DFT results

Formula  Space group  experiment  Functional  Result
Li₄Ni₃Zn₃  R3m  -  PBEsol, fully quasi-harmonic  fully quasi-harmonic average linear thermal expansivity at 300 K using the PBEsol functional 22.3 10⁻⁶/K
ScSe  P6₃/mmc  ScSe (Fm-3m): volume = 20.09 Å³/atom (diffraction)  r2SCAN  volume per atom 20.6 Å3/atom
LaY₃  Cmcm  -  PBEsol  ρ_calc 5.22 g cm⁻³; electronic density of states at the Fermi level N(EF) 1.81 per eV per atom
KN₃  P4/mmm  KN3 (I4/mcm): size of the birefringence = 0.14 (at 589 nm, approximate value)  r2SCAN, of the electrons alone, at long wavelengths  refractive index 1.536; optical anisotropy Δn 0.392
TlCuTe  Pnma  -  r2SCAN, of the electrons alone, at long wavelengths  refractive index 3.629; optical anisotropy Δn 0.312
CdCl₂  R3̄m  -  r2SCAN  high-frequency dielectric constant ε∞ 3.28
IrBe₃  Pm3̄n  -  r2SCAN  net spin moment 0.00 Bohr magnetons per atom
Li₄TiS₃Br₂  Imm2  -  r2SCAN  net spin moment 0.00 Bohr magnetons per atom